Computed values

Compound, Symmetry, Case, Functional, Work function [eV], measured
LaTaC2 (101) surface, Pnma, -, r2SCAN, 1.98, -
Ti2TcFe (201) surface, P4/mmm, -, r2SCAN, 3.65, -
KCu3O4 (211) surface, Pm-3n, -, r2SCAN+U+rVV10, 4.82, -
Ta5GaSi3 (031) surface, Pnma, -, r2SCAN, 4.46, -
Fe3C-type Pt3Si (010) surface, -, -, r2SCAN, 5.15, -
Nb2PtTe4 (101) surface, C2/m, -, r2SCAN, 4.68, -
AcRhGe3 (110) surface, Pm-3n, -, r2SCAN, 3.54, -
BaGdO2 (10-11) surface, R-3m, -, r2SCAN, 2.63, -
NiCuBi2, P-3m1, "(10-10) surface, no spin", r2SCAN, 4.22, -
NbO2, P21/c, (011) surface, r2SCAN, 3.66, -
Tm2InSi2 (210) surface, P4/mbm, -, r2SCAN, 4.06, -
Cu3Al (112) surface, I4/mmm, -, r2SCAN, 4.88, -
Zr3Au2N2 (10-17) surface, R-3m, -, r2SCAN, 3.49, -
Y2Rh2Si, C2/c, (110) surface, r2SCAN, 2.76, -
Y2ThNi2 (10-1) surface, C2/m, -, r2SCAN, 2.75, -
Ti3Re2AlB4 (10-14) surface, P63/mmc, -, r2SCAN, 4.22, -
CsSc2PaS4 (0001) surface, R-3m, -, PBEsol, 1.56, -
Cs3Al12O4N10, P-42m, (001) surface, r2SCAN+rVV10, 2.11, -
KAu3Ga4 (101) surface, P4/mmm, -, r2SCAN, 3.30, -
BaSrScGaSnO3, P4/nmm, (101) surface, r2SCAN, 2.78, -
PaNi (111) surface, Cmcm, NM calculation, r2SCAN, 3.74, -
CaPtSn2, Immm, (103) surface, r2SCAN, 3.84, -
A15 Mo3Al (211) surface, -, -, PBEsol, 4.34, -
Mo4NiGe3 (101) surface, I4/mcm, NM calculation, r2SCAN, 4.59, -
TlAl2S3 (0001) surface, P-3m1, -, r2SCAN, 6.03, -
V32N3 (20-3) surface, P2/m, -, r2SCAN, 3.81, -
RbY4Ge5, Cmcm, (010) surface, PBEsol, 1.69, -
PdSe, R-3m, (0001) surface, r2SCAN, 5.51, -
AcAl2 (110) surface, Fd-3m, -, r2SCAN, 3.50, -
CaTa8C8 (010) surface, Cmmm, -, r2SCAN, 2.57, -
2H-tantalum(IV) sulfide (0001) surface, -, -, r2SCAN+rVV10, 5.99, TaS2 (P63/mmc): work function 5.6 eV
L12 Fe3Ge (110) surface, -, -, r2SCAN, 4.03, -